At the RPA@PBEsol level, hcp Mn (space group P63/mmc) (at 10 GPa, started as hcp) (remark: doubtful: it includes the strain energy of another functional's geometry) shows an enthalpy relative to the P63/mmc phase of -2.55 meV per atom. According to PBEsol+SOC, Mo2 Se8 V1 W1 (space group P3m1) has a net magnetic moment μ of 0.1 μB/atom. At the DFT-r2SCAN level, Ag3 Cd2 O6 P1 (space group C2/m) shows an incompressibility of 129 GPa. According to WC, Cs2 Hg1 Se2 (space group C2/m) (under biaxial strain of -1.2% in the (001) plane) has a hole effective mass m_h* harmonically averaged over directions of 0.742 m0 and a ⟨σ_∥⟩ (tension positive) of -0.316 GPa. At the DFT (LDA) level, Co5 Zr1 (space group F-43m) shows a DOS within ~0.2 eV of E_F of 1.398 states/eV per atom, a spin polarization near the Fermi level of -67.99 % and a largest atomic spin magnetic moment of 1.632 μB. According to PET-OMat-S+D3(BJ) (machine-learned potential), Al2 As5 In4 N1 (space group P3m1) has a lowest zone-centre optic mode frequency (negative when imaginary) of 26.77 1/cm. According to PET-OMat-S (machine-learned potential), Ge1 Si1 (space group P-4m2) (under biaxial strain of +0.5% in the (100) plane) has a volume of 22 A^3/atom. According to DFT-HSE06, As3 Sr2 Zn2 (space group C2/m) (under biaxial strain of -3.6% in the (001) plane) has a calculated band gap of 0.5 eV. According to DFT-HSE06, Al1 O8 Ta2 Ti1 (space group I-4) has a net magnetic moment μ of 0.1 μB/atom. At the GLLB-SC level, 2H-ScCuO2 (space group P6_3/mmc) ([1-100]–[11-20] shear strain: +2.4%) shows a calculated band gap of 4.4 eV. In the lab, unstrained ScCuO2 (phase not stated) shows a band gap of 3.5 eV. At the HSE03 level, Au2 Fe1 In1 (space group Pmmm) (+3% uniaxial strain parallel to [100]) shows a net magnetic moment μ of 0.0 μB/atom. According to PET-OMAD-S (machine-learned potential), Ag4 Cd1 Ga3 Sr2 (space group P-4m2) has a lowest zone-centre optic mode frequency (negative when imaginary) of 44.25 1/cm. According to DFT-PBEsol, Co2 Fe1 Ni3 (space group P4/mmm) has an incompressibility of 227 GPa. At the DD-RSH-CAM level, Ca2MgWO6 (space group P21/c) shows a calculated band gap of 5.9 eV. According to PET-OMat-S (machine-learned potential), In1 La5 Se4 (space group I4/m) (-1% uniaxial strain parallel to [110]) has a volume of 30 A^3/atom. At the DFT-PBEsol level, Hf1 Pt2 S8 Sn1 (space group C2/c) shows an E_rel (reference: C2/m ordering, 67% unlike pairs) of -9.189 meV per atom. According to DFT-HSE06, As2 K2 Li1 Rb3 (space group R-3m) (in the Rb3K2LiSb2 lattice) has a calculated band gap of 0.6 eV. According to LDA+U, Ba2 Mn1 O6 Pb1 (space group P-3m1) (spin spiral, turn angle 120°) has a calculated band gap of 1.9 eV. At the PET-OMAD-S (machine-learned potential) level, VIr3 (space group Pm-3m) (at 2 GPa) shows a volume of 14 A^3/atom. In experiments on VIr3 (Pm-3m) at ambient pressure, the volume is 13.85 Å³/atom (diffraction). According to DFT (LDA), CrRh6Sn (space group P4/mmm) (remark: doubtful: it includes the strain energy of another functional's geometry) has an E_form of -0.2 eV atom⁻¹. At the HSE06+D3(BJ) level, Se6 Sn3 Ta1 Te2 (space group P-6m2) shows a DOS within ~0.4 eV of E_F of 0.375 states/eV per atom. According to PET-MAD-S 1.6 (machine-learned potential), Hg2 Pb3 S1 Se4 (space group R3m) (remark: without LO-TO splitting) has an ω_max(Γ) of 180 1/cm. At the DFT-PBEsol level, Ca1 Co1 Fe1 Ge2 (space group I-4m2) shows a DOS within ~0.2 eV of E_F of 0.685 states/eV per atom, a spin polarization near the Fermi level of -20.22 % and a largest atomic spin magnetic moment of 0.348 μB. According to DSH, Mg1 N1 O1 Sc1 (space group Pbcm) has a calculated band gap of 3.6 eV. At the SevenNet-l3i5+D3(BJ) (machine-learned potential) level, Ba1 F1 Ga1 O4 Sr2 (space group I4/mcm) shows a G_VRH of 54.44 GPa, an E_Hill of 135.5 GPa, a c11 of 149.0 GPa, a c12 of 51.63 GPa, a c13 of 54.23 GPa and a c33 of 181.4 GPa. According to DFT-PBEsol, C1 V1 (space group P-6m2) has an incompressibility of 290 GPa. At the MS0 level, Hf4NbMoSe6Te6 (space group P1) (remark: doubtful: it includes the strain energy of another functional's geometry) shows an E_form of -0.8 eV atom⁻¹. At the DFT-PBEsol level, SrCu6F8 (space group R-3) (+2.25% biaxial strain in the (0001) plane, other dimensions held) shows a calculated band gap of 0.3 eV. According to N12-SX, Al3B5P5As3 (space group P3m1) has a calculated band gap of 0.4 eV. According to DFT-PBEsol, Co4 Pd1 (space group I4/mmm) (under biaxial strain of -1.5% in the (100) plane) has a volume of 11 A^3/atom. According to DFT-PBEsol, C2 Sc4 Se1 Sn1 (space group P-6m2) has a volume of 17 A^3/atom. According to DFT-HSE06, NbCo4Ti5 (space group P4/mmm) (remark: doubtful) has a calculated band gap of 0.0 eV.